First-principles data

## TiHfMgSrO6 (Pmm2, No. 25)
LAK results
computed band gap: 3.31 eV

## Ga4SbAs3 (P-43m, No. 215), on the lattice of In4SbAs3
PBEsol+D3(BJ) results
shear modulus (VRH average): 28.49 GPa
VRH-averaged elastic modulus E: 59.33 GPa
elastic constant C11: 53.39 GPa
elastic constant C12: 5.64 GPa
elastic constant C44: 32.06 GPa
Voigt-Reuss-Hill Poisson ratio ν_VRH: 0.041

## rutile GeO2 (P42/mnm, No. 136), at 4.5 GPa
DFT (PBE) results
atomic volume: 9.6 Å^3/atom
lab value: GeO2 (P42/mnm) at ambient pressure: volume 9.26 Å³/atom (diffraction)

## SnZrSr2O6 (Fm-3m, No. 225)
DFT (PBEsol) results
electron band mass: 0.37 mₑ